{"formula": "Sc4AsSe3", "sg": "Cmmm", "case": "+3% uniaxial strain along [010]", "xc": "LDA", "D(E) averaged from about 0.2 eV below to about 0.2 eV above E_F [states/eV per atom]": 0.519}
{"formula": "Bi₄Zn₅Sr", "sg": "P3̄m1", "xc": "r2SCAN", "D(E) averaged from about 0.2 eV below to about 0.2 eV above E_F [states/eV per atom]": 0.227}
{"formula": "FeCo4Pd2Pt3", "sg": "Pmm2", "case": "at 15 GPa", "xc": "PBEsol", "D(E) averaged from about 0.2 eV below to about 0.2 eV above E_F [states/eV per atom]": 1.022, "near-E_F spin polarization [%]": -61.93, "largest local magnetic moment (spin contribution) [μ_B]": 2.818}
{"formula": "theta-CuAl₂", "case": "ε_biax = -2.4% in the (100) plane", "xc": "BEEF-vdW", "D(E) averaged from about 0.2 eV below to about 0.2 eV above E_F [states/eV per atom]": 0.327}
{"formula": "CoMo₄Ti", "sg": "C2/m", "case": "at the lattice parameters of TiMo₄Al", "xc": "PBEsol", "D(E) averaged from about 0.2 eV below to about 0.2 eV above E_F [states/eV per atom]": 0.960, "near-E_F spin polarization [%]": 8.94, "largest local magnetic moment (spin contribution) [μ_B]": 1.360}
{"formula": "Au₃NiTi₄", "sg": "P4/mmm", "xc": "r2SCAN", "D(E) averaged from about 0.2 eV below to about 0.2 eV above E_F [states/eV per atom]": 1.246}
{"formula": "Zr₄TiHfSi₄", "sg": "P4/m", "case": "under biaxial strain of +2% in the (001) plane, other dimensions fixed", "xc": "PBEsol", "D(E) averaged from about 0.2 eV below to about 0.2 eV above E_F [states/eV per atom]": 0.901, "elastic strain energy [meV per atom]": 14.71, "mean in-plane stress (negative in compression) [GPa]": 6.364}
{"formula": "WZr₂Ge₆", "sg": "C222", "xc": "PBEsol", "D(E) averaged from about 0.2 eV below to about 0.2 eV above E_F [states/eV per atom]": 0.265, "modulus of rigidity (Hill average) [GPa]": 105.5, "E_Hill [GPa]": 254.2, "Hill-averaged Poisson ratio": 0.204, "longitudinal sound velocity v_l (polycrystalline) [km/s]": 5.642, "polycrystalline transverse sound velocity [km/s]": 3.439}
{"formula": "Al₃Np", "sg": "Pm3̄m", "case": "under uniaxial strain of +1.5% in the [110] direction", "experiment": "Al3Np (Pm-3m): ordered moment 1.3 μB (for Np, roughly, at a low temperature, by neutron diffraction and Mössbauer spectroscopy, on a polycrystal)", "xc": "HSE06", "remark": "not the ground state", "D(E) averaged from about 0.2 eV below to about 0.2 eV above E_F [states/eV per atom]": 0.353, "near-E_F spin polarization [%]": -13.32, "largest local magnetic moment (spin contribution) [μ_B]": 3.624, "elastic strain energy [meV per atom]": -113.5, "uniaxial normal stress (compression negative) [GPa]": 0.166}
{"formula": "Ti4FeAu3", "sg": "P4/mmm", "case": "-0.75% biaxial strain in the (110) plane", "xc": "TM", "D(E) averaged from about 0.2 eV below to about 0.2 eV above E_F [states/eV per atom]": 1.118}
{"formula": "Au₃Mn", "sg": "I4/mmm", "xc": "optB86b-vdW", "remark": "not the ground state", "D(E) averaged from about 0.2 eV below to about 0.2 eV above E_F [states/eV per atom]": 0.510, "near-E_F spin polarization [%]": -43.77, "largest local magnetic moment (spin contribution) [μ_B]": 3.974}
{"formula": "PbGe9", "sg": "I-4m2", "case": "-0.5% biaxial strain in the (100) plane", "xc": "PBEsol", "D(E) averaged from about 0.2 eV below to about 0.2 eV above E_F [states/eV per atom]": 0.084, "elastic strain energy [meV per atom]": 0.472, "mean in-plane stress (negative in compression) [GPa]": -0.518}
{"formula": "B2 TiRu", "sg": "Pm-3m", "case": "-0.5% uniaxial strain along [111]", "xc": "HSE06", "D(E) averaged from about 0.2 eV below to about 0.2 eV above E_F [states/eV per atom]": 0.156, "⟨v_F⟩ [10⁵ m/s]": 8.899, "elastic strain energy [meV per atom]": 0.371, "uniaxial normal stress (compression negative) [GPa]": -1.503}
{"formula": "B2 AlIr", "case": "ε_biax = +0.75% in the (111) plane", "xc": "r2SCAN", "remark": "doubtful", "D(E) averaged from about 0.2 eV below to about 0.2 eV above E_F [states/eV per atom]": 0.267, "⟨v_F⟩ [10⁵ m/s]": 4.509}
{"formula": "Ga₂Zn₄Y", "sg": "Cmmm", "case": "external pressure of 5 GPa", "xc": "PBEsol+SOC", "D(E) averaged from about 0.2 eV below to about 0.2 eV above E_F [states/eV per atom]": 0.278}
{"formula": "Ir3Pt2Al5", "sg": "P4/mmm", "case": "+1% biaxial strain in the (001) plane", "xc": "PBEsol", "D(E) averaged from about 0.2 eV below to about 0.2 eV above E_F [states/eV per atom]": 0.264, "mean in-plane stress (negative in compression) [GPa]": 1.922}
{"formula": "HfSc₂O", "sg": "P6₃/mmc", "xc": "LDA", "D(E) averaged from about 0.2 eV below to about 0.2 eV above E_F [states/eV per atom]": 0.710}
{"formula": "Pd₄Fe₂SeS₃", "sg": "Cm", "xc": "PBEsol", "D(E) averaged from about 0.2 eV below to about 0.2 eV above E_F [states/eV per atom]": 0.497}
{"formula": "Ni₇Rh", "sg": "Fm3̄m", "case": "ε_biax = -1.6% in the (001) plane", "xc": "r2SCAN", "D(E) averaged from about 0.2 eV below to about 0.2 eV above E_F [states/eV per atom]": 1.193, "near-E_F spin polarization [%]": -74.15, "largest local magnetic moment (spin contribution) [μ_B]": 0.876, "local orbital moment on the most magnetic species [μ_B]": 0.052, "elastic strain energy [meV per atom]": 5.520, "mean in-plane stress (negative in compression) [GPa]": -5.250}
{"formula": "Ga₂ZnMgSc₄", "sg": "P4/mmm", "xc": "LDA", "D(E) averaged from about 0.2 eV below to about 0.2 eV above E_F [states/eV per atom]": 0.741}
{"formula": "Ta₃AlC₄", "sg": "C2/m", "case": "at the lattice parameters of ZrTa₃C₄", "xc": "r2SCAN", "D(E) averaged from about 0.2 eV below to about 0.2 eV above E_F [states/eV per atom]": 0.246}
{"formula": "Ga₃Na₃Se₄Te₂", "case": "nanosheet", "xc": "PBEsol", "D(E) averaged from about 0.2 eV below to about 0.2 eV above E_F [states/eV per atom]": 0.286}
{"formula": "CuCaAs", "sg": "P4/nmm", "xc": "LDA", "D(E) averaged from about 0.2 eV below to about 0.2 eV above E_F [states/eV per atom]": 0.097}
{"formula": "PdMoTe₄", "sg": "Cm", "xc": "HSE06", "D(E) averaged from about 0.2 eV below to about 0.2 eV above E_F [states/eV per atom]": 0.335}